Computed values

zinc-blende CdTe (space group F-43m), +3% biaxial strain in the (111) plane, other dimensions held by PET-MAD-S 1.6+D3(BJ) (machine-learned potential) → ΔE vs. the undeformed cell 16.39 meV per atom, average in-plane stress (σxx + σyy)/2 (tensile > 0) 2.401 GPa
Cd5Zn3Te8 (space group Cm, No. 8) by PBE → average electron effective mass 0.06 m₀
wurtzite HgTe by LDA → mean atomic volume 33 Å^3/atom [experimental value: HgTe (F-43m): volume 33.70 Å³/atom (diffraction)]
Li2Ga2Se3S (space group Cm, No. 8), +2% biaxial strain in the (001) plane by PBEsol → ΔE vs. the undeformed cell 2.595 meV per atom, average in-plane stress (σxx + σyy)/2 (tensile > 0) 0.967 GPa
ScNbO4 (space group Cmmm, No. 65), +2.25% shear strain between [001] and [100] by HSE06 → computed band gap 3.5 eV [experimental value: unstrained ScNbO4 (monoclinic wolframite-type, P2/c): band gap 4.8 eV (powder, UV-vis diffuse reflectance)]
ErSi2 (space group P6/mmm, No. 191), -1% uniaxial strain along [0001] by PBEsol (remark: doubtful) → N(E) within ~0.2 eV of EF 2.123 states/eV per atom, mean magnitude of the group velocity on the Fermi surface 1.018 10⁵ m/s, ΔE vs. the undeformed cell 0.023 meV per atom
IrCoAl2 (space group I4/mmm, No. 139) by revPBE → N(E) within ~0.2 eV of EF 0.418 states/eV per atom
LaAlO3 (space group Imma, No. 74) by r2SCAN (remark: doubtful: it includes the strain energy of another functional's geometry) → energy difference ΔE with respect to the Pm-3m phase -1.86 meV per atom